tetragonal Al2CoCu2 intermetallic (space group No. 139)
functional: MACE-MPA-0 (machine-learned potential)
cell volume per atom: 12.2 Å³/atom

trigonal Ti3VC2P2 (space group No. 164)
functional: DFT-LDA
N(E) within ~0.4 eV of EF: 0.459 states/eV per atom

URe2 (space group P63/mmc), +3% uniaxial strain along [0001]
functional: HSE
calculated electronic band gap: 0.00 eV

orthorhombic MoCoGe (molybdenum cobalt germanide) (space group No. 62), at p = 6 GPa
functional: PET-MAD-S 1.6 (machine-learned potential)
cell volume per atom: 12.8 Å³/atom

monoclinic Mg2Zn2TeS3 (space group No. 8)
functional: HSE
electron band mass: 0.20 mₑ

tetragonal PuCu2Si2 (plutonium copper silicide) (space group No. 139)
functional: r²SCAN
magnetic moment per atom: 0.00 μB per atom

orthorhombic Co2Cu2NiAg intermetallic (space group No. 38)
functional: BEEF-vdW
N(E) within ~0.2 eV of EF: 1.173 states/eV per atom
spin polarization P close to the Fermi level: -72.31 %
maximum local spin moment: 1.720 μB

orthorhombic TiTaCo2Al4 intermetallic (space group No. 25), under biaxial strain of +1.5% in the (010) plane
functional: vdW-DF-C09
N(E) within ~0.2 eV of EF: 0.463 states/eV per atom

Mn3Sn2 (space group Pnma), +5.4% shear strain between [100] and [010]
functional: GGA-PBEsol
N(E) within ~0.4 eV of EF: 0.934 states/eV per atom
spin polarization P close to the Fermi level: -5.30 %
maximum local spin moment: 2.487 μB
strain energy per atom: 9.503 meV/atom
shearing stress: 3.579 GPa
experimental value: unstrained Mn3Sn2 (Pnma): ordered moment = 3 μB (powder, for Mn, neutron diffraction at low temperature)

monoclinic S (space group No. 12), at p = 4 GPa
functional: r2SCAN+D3(BJ)
longest center-to-vertex distance in the S coordination polyhedron: 1.868 Å
relative volume change: -14.91 %

LiNbO3-type TiMnO3, under biaxial strain of -2.4% in the (0001) plane
functional: r²SCAN
magnetic moment per atom: 0.00 μB per atom

hexagonal Zr4C2TeSe (space group No. 187)
functional: GGA-PBEsol
remark: without LO-TO splitting
maximum zone-center phonon frequency (no LO-TO splitting): 548 cm⁻¹

Y6IrSe12 (space group R-3)
functional: N12
N(E) within ~0.4 eV of EF: 0.820 states/eV per atom

rhombohedral Mg2Zn3S2Te3 (space group No. 160)
functional: MACE-MPA-0 (machine-learned potential)
ΔEf: -0.74 eV per atom

orthorhombic Li2Al2SeS3 (space group No. 42), ordered P1 structure with 67% unlike-atom pairs
functional: PET-OMAD-S (machine-learned potential)
cell volume per atom: 20.1 Å³/atom

cubic SrMgAl4 intermetallic (space group No. 216)
functional: MACE-MPA-0 (machine-learned potential)
K0: 53 GPa